Computed values

- fcc Ca (Fm3̄m): vdW-DF2 isotropic shear modulus 6.22 GPa, isotropic Young's modulus 16.7 GPa, isotropic Poisson's ratio 0.340, elastic constant C11 21.8 GPa, elastic constant C12 15.1 GPa, elastic constant C13 15.1 GPa [expt.: shear modulus = 7.9 GPa, Young's modulus = 19.52 GPa (fcc (A1), 348 K), Poisson's ratio = 0.31 (fcc, polycrystal, derived from measured elastic moduli), C11 = 22.8 GPa (single crystal), C12 = 16 GPa (single crystal)]
- layered perovskite Sr₂RuO₄ (I4/mmm): r2SCANh isotropic shear modulus 77.6 GPa, isotropic Young's modulus 198 GPa, isotropic Poisson's ratio 0.276, elastic constant C11 310 GPa, elastic constant C12 77.0 GPa, elastic constant C13 73.2 GPa [expt.: shear modulus = 66.79 GPa (single crystal, 295 K), C11 = 235 GPa (single crystal, 4 K, pulse-echo ultrasound), C12 = 128 GPa (single crystal, 4 K, pulse-echo ultrasound), C13 = 85 GPa (tetragonal layered perovskite, single crystal, 4 K, resonant ultrasound spectroscopy)]
- CeRhAs (Pnma): MS2 isotropic shear modulus 45.2 GPa, isotropic Young's modulus 121 GPa, isotropic Poisson's ratio 0.336, elastic constant C11 113 GPa, elastic constant C12 80.7 GPa, elastic constant C13 104 GPa
- quartz-type GaAsO₄: hybrid DFT (HSE06) isotropic shear modulus 24.2 GPa, isotropic Young's modulus 58.8 GPa, isotropic Poisson's ratio 0.217, elastic constant C11 54.7 GPa, elastic constant C12 18.3 GPa, elastic constant C13 21.7 GPa [expt.: C11 = 59.3 GPa (by Brillouin spectroscopy, on a single crystal), C12 = 21.1 GPa (single crystal, Brillouin spectroscopy)]
- pyrochlore Yb₂Ti₂O₇: PBE+D3 isotropic shear modulus 97.2 GPa, isotropic Young's modulus 248 GPa, isotropic Poisson's ratio 0.273, elastic constant C11 323 GPa, elastic constant C12 111 GPa, elastic constant C13 111 GPa
- Fe₂P (P6̄2m): r2SCAN+rVV10 isotropic shear modulus 120 GPa, isotropic Young's modulus 308 GPa, isotropic Poisson's ratio 0.280, elastic constant C11 397 GPa, elastic constant C12 161 GPa, elastic constant C13 159 GPa
- rock-salt NaF (Fm3̄m): hybrid DFT (HSE06) isotropic shear modulus 32.6 GPa, isotropic Young's modulus 80.2 GPa, isotropic Poisson's ratio 0.230, elastic constant C11 102 GPa, elastic constant C12 23.5 GPa, elastic constant C13 23.5 GPa [expt.: shear modulus = 31.4 GPa, Young's modulus = 77 GPa (polycrystal, 298 K), Poisson's ratio = 0.24 (single crystal, 300 K, isotropic average of handbook single-crystal elastic constants), C11 = 97 GPa, C12 = 24 GPa (NaCl type, single crystal, 298 K)]
- cubic Laves phase CeAl₂: DFT (PBE) isotropic shear modulus 49.6 GPa, isotropic Young's modulus 121 GPa, isotropic Poisson's ratio 0.221, elastic constant C11 155 GPa, elastic constant C12 30.9 GPa, elastic constant C13 30.9 GPa [expt.: Poisson's ratio = 0.168]
- CoP₃ (Im3̄): B3LYP isotropic shear modulus 125 GPa, isotropic Young's modulus 285 GPa, isotropic Poisson's ratio 0.144, elastic constant C11 310 GPa, elastic constant C12 45.1 GPa, elastic constant C13 45.1 GPa
- cubic BaF₂ (Fm3̄m): LAK isotropic shear modulus 25.3 GPa, isotropic Young's modulus 67.1 GPa, isotropic Poisson's ratio 0.325, elastic constant C11 95.6 GPa, elastic constant C12 47.9 GPa, elastic constant C13 47.9 GPa [expt.: shear modulus = 25.1 GPa (fluorite), Young's modulus = 65.3 GPa (single crystal, in the (111) plane, from single-crystal elastic compliances), Poisson's ratio = 0.31 (cubic, polycrystal, 293 K), C11 = 90.7 GPa (frankdicksonite, single crystal, 298 K), C12 = 41.57 GPa (single crystal, 298 K)]
- ScF3 (Pm-3m): revPBE+D3 isotropic shear modulus 40.2 GPa, isotropic Young's modulus 105 GPa, isotropic Poisson's ratio 0.300, elastic constant C11 230 GPa, elastic constant C12 16.2 GPa, elastic constant C13 16.2 GPa
- rock-salt AgCl: r2SCAN+rVV10 isotropic shear modulus 8.50 GPa, isotropic Young's modulus 24.3 GPa, isotropic Poisson's ratio 0.427, elastic constant C11 81.2 GPa, elastic constant C12 42.8 GPa, elastic constant C13 42.8 GPa [expt.: shear modulus = 7.94 GPa (rock salt, 295 K, Hill average of single-crystal elastic constants, ultrasonic pulse), Young's modulus = 20 GPa, Poisson's ratio = 0.41 (cerargyrite), C11 = 60.1 GPa (NaCl type, single crystal, 298 K), C12 = 39.1 GPa (at a low temperature, from ultrasonic speeds of sound, on a single crystal)]
- TiP-type MoC: r2SCAN+D4 isotropic shear modulus 142 GPa, isotropic Young's modulus 376 GPa, isotropic Poisson's ratio 0.323, elastic constant C11 546 GPa, elastic constant C12 164 GPa, elastic constant C13 324 GPa [expt.: MoC (hexagonal): Poisson's ratio = 0.204]
- B2 CoAl (Pm-3m): RPBE isotropic shear modulus 113 GPa, isotropic Young's modulus 278 GPa, isotropic Poisson's ratio 0.227, elastic constant C11 286 GPa, elastic constant C12 112 GPa, elastic constant C13 112 GPa [expt.: Young's modulus = 294 GPa (B2)]
- rhombohedral LaAlO₃ (R3̄c): r2SCAN0 isotropic shear modulus 118 GPa, isotropic Young's modulus 300 GPa, isotropic Poisson's ratio 0.265, elastic constant C11 375 GPa, elastic constant C12 145 GPa, elastic constant C13 111 GPa [expt.: C11 = 337 GPa (Brillouin scattering and ultrasound), C12 = 151 GPa (Brillouin scattering and ultrasound), C13 = 93 GPa (Brillouin scattering and ultrasound)]
- GaV₄S₈ (F4̄3m): DFT (PBEsol) isotropic shear modulus 51.7 GPa, isotropic Young's modulus 130 GPa, isotropic Poisson's ratio 0.258, elastic constant C11 147 GPa, elastic constant C12 61.4 GPa, elastic constant C13 61.4 GPa
- B2 NiAl (Pm3̄m): r2SCAN0 isotropic shear modulus 98.0 GPa, isotropic Young's modulus 250 GPa, isotropic Poisson's ratio 0.274, elastic constant C11 273 GPa, elastic constant C12 140 GPa, elastic constant C13 140 GPa [expt.: shear modulus = 71.5 GPa (B2, 298 K), Young's modulus = 188 GPa, Poisson's ratio = 0.318 (ultrasonic pulse-echo), C11 = 211.5 GPa (B2), C12 = 137 GPa]
- IrAs3 (Im-3): revTPSS isotropic shear modulus 88.5 GPa, isotropic Young's modulus 219 GPa, isotropic Poisson's ratio 0.238, elastic constant C11 269 GPa, elastic constant C12 74.8 GPa, elastic constant C13 74.8 GPa
- diaspore (AlO(OH)) (Pnma): PBE0 isotropic shear modulus 120 GPa, isotropic Young's modulus 287 GPa, isotropic Poisson's ratio 0.192, elastic constant C11 337 GPa, elastic constant C12 97.4 GPa, elastic constant C13 70.7 GPa [expt.: shear modulus = 117.2 GPa (by Brillouin spectroscopy, on a single crystal)]
- orthorhombic perovskite NaOsO₃: r2SCAN+D3 isotropic shear modulus 100 GPa, isotropic Young's modulus 251 GPa, isotropic Poisson's ratio 0.254, elastic constant C11 306 GPa, elastic constant C12 75.7 GPa, elastic constant C13 155 GPa
- zinc-blende CdS (F-43m): DFT (r2SCAN) isotropic shear modulus 17.1 GPa, isotropic Young's modulus 46.8 GPa, isotropic Poisson's ratio 0.371, elastic constant C11 72.7 GPa, elastic constant C12 54.3 GPa, elastic constant C13 54.3 GPa [expt.: CdS (hexagonal, P63mc): shear modulus = 15 GPa (293 K, polycrystal average from single-crystal data), Young's modulus = 42 GPa (polycrystal, 293 K), Poisson's ratio = 0.38 (293 K, polycrystal average from single-crystal data)]
- C16 Zr₂Ni (I4/mcm): revPBE+D3 isotropic shear modulus 26.8 GPa, isotropic Young's modulus 75.1 GPa, isotropic Poisson's ratio 0.404, elastic constant C11 181 GPa, elastic constant C12 131 GPa, elastic constant C13 93.0 GPa [expt.: C11 = 154.77 GPa (single crystal, 293 K), C12 = 128.2 GPa (single crystal, 293 K), C13 = 85.7 GPa (single crystal, 293 K); Zr2Ni (I4/mcm): Young's modulus = 76.82 GPa (polycrystal, film, nanoindentation)]
- Zr₂SnC MAX phase: SCAN isotropic shear modulus 88.5 GPa, isotropic Young's modulus 219 GPa, isotropic Poisson's ratio 0.240, elastic constant C11 246 GPa, elastic constant C12 73.4 GPa, elastic constant C13 93.6 GPa [expt.: Young's modulus = 178 GPa (211 MAX phase)]
- AlB2-type MgB₂ (P6/mmm): revPBE isotropic shear modulus 115 GPa, isotropic Young's modulus 272 GPa, isotropic Poisson's ratio 0.182, elastic constant C11 411 GPa, elastic constant C12 55.7 GPa, elastic constant C13 32.7 GPa [expt.: shear modulus = 115.6 GPa (polycrystal, 295 K, resonant ultrasound spectroscopy), Young's modulus = 385 GPa (single crystal, 60 mN load, inclusion grains in sintered sample, nanoindentation), Poisson's ratio = 0.183 (ceramic, resonant ultrasound spectroscopy)]